First-principles data

Calculations on Ba2CeCrS6 (P4/mmm) with PET-OMat-S (machine-learned potential) yield a ΔEf of -1.40 eV per atom. With DFT-LDA, we obtain for ZnMgO₂ (P-4m2) (-1% biaxial strain in the (001) plane) a lowest zone-centre optic mode frequency (negative when imaginary) of 179.1 1/cm, a mean high-frequency relative permittivity of 3.701, a long-wavelength index of refraction (isotropic average) of 1.924 and a birefringence (ne − no) of -0.031. Calculations on yttrium orthoaluminate (Imma) (on the lattice of LaAlO3) with r2SCAN meta-GGA yield a computed minimum direct band gap of 4.787 eV. With PET-OMat-S (machine-learned potential), we obtain for Co₂Fe₃O₅ (R-3m) (-0.5% uniaxial strain along [0001]) (remark: doubtful: it relaxed to a cell whose proportions differ from the given one's by over 8%) a V/N of 10.3 Å3/atom. With MACE-MPA-0 (machine-learned potential), we obtain for Sc₃InO₆ (Cm) a bulk modulus of 143 GPa. With B3LYP, we obtain for SnSi₃O₈ (Cmmm) a computed energy gap of 5.70 eV. With GGA-PBE, we obtain for Ni₂H (R-3m) (spins alternating (11-20) planes) (remark: doubtful) a DOS within ~0.4 eV of EF of 1.056 states/eV per atom. As measured, unstrained AlH3 (R-3c) has an optical gap of 3.72 eV (powder, UV-vis diffuse reflectance absorption edge). With GGA-PBEsol, we obtain for α-aluminum hydride (-2.4% biaxial strain in the (0001) plane, other dimensions held) a computed energy gap of 2.38 eV. With PET-MAD-S 1.6 (machine-learned potential), we obtain for MgAg2 (Immm) (-2.25% uniaxial strain along [001]) a strain-induced change in total energy of 1.450 meV per atom and a uniaxial tensile stress (negative in compression) of -1.221 GPa. With PET-OMAD-S (machine-learned potential), we obtain for HfTiGe2 (Amm2) (+2% biaxial strain in the (001) plane) a strain-induced change in total energy of 9.785 meV per atom and an average of the two in-plane principal stresses (tension taken as positive) of 4.477 GPa. Calculations on Al₄As₃Sb (Pmm2) (-2.4% biaxial strain in the (100) plane, other dimensions held) with GGA-PBE (remark: doubtful) yield a mean high-frequency relative permittivity of 10.12. Calculations on In₂BN₃ (P6₃mc) with GGA-PBE yield a computed minimum direct band gap of 0.398 eV. With GW (G0W0 from PBE), we obtain for HfSSe (C2/m) a computed energy gap of 1.08 eV. Calculations on Zn₂Mg₂TeSe₃ (Fmm2) (+1.5% biaxial strain in the (001) plane) with PBE+D3(BJ) yield a harmonic mean of the directional hole effective masses of 0.343 m₀. With r2SCAN+rVV10, we obtain for HfMgSb₂ (R-3m) a ΔEf of -0.44 eV per atom. With DFT-LDA, we obtain for LiBiO3 (R-3) (remark: doubtful) a harmonic mean of the directional hole effective masses of 3.804 m₀. With GFN1-xTB (tight binding), we obtain for B₆P₅N (Cm) (+1.5% shear strain between [100] and [010]) a computed energy gap of 1.91 eV. Calculations on TiZrSi₂ (Pmn2₁) (+2% biaxial strain in the (010) plane, other dimensions held) with GGA-PBE yield a mean distance to the closest neighbouring atom of 2.586 angstrom, a min. Zr–1NN distance of 2.752 angstrom and a longest Zr bond length in the first coordination shell of 2.968 angstrom. With GGA-PBE, we obtain for Ni₃CoSi₈ (Pmmm) (-2% biaxial strain in the (001) plane) a DOS within ~0.4 eV of EF of 0.203 states/eV per atom, a strain-induced change in total energy of 9.482 meV per atom and an average of the two in-plane principal stresses (tension taken as positive) of -5.742 GPa. Measurements on V4CaO9 (P4/n) find a volume of 12.42 Å³/atom (diffraction). With PBE+U, we obtain for V₄CaO₉ (P4/n) a V/N of 13.2 Å3/atom. Calculations on GaLiSTe (Pm) with GGA-PBE (remark: doubtful: the cell's symmetry or starting geometry may have kept it from a lower structure) yield a V/N of 25.8 Å3/atom. With HSE06@PBE, we obtain for AsNbO4 (Pna21) (+0.8% uniaxial strain along [001]) a computed minimum direct band gap of 4.550 eV. With r2SCAN meta-GGA, we obtain for ilmenite-type MnGeO3 (R-3) (-3.6% uniaxial strain along [0001], other dimensions held) a mean distance to the closest neighbouring atom of 1.903 angstrom, a min. O–1NN distance of 1.864 angstrom and a longest O bond length in the first coordination shell of 2.058 angstrom. With HSE06@PBE, we obtain for CaPbF4 (P4/mmm) a computed energy gap of 5.88 eV.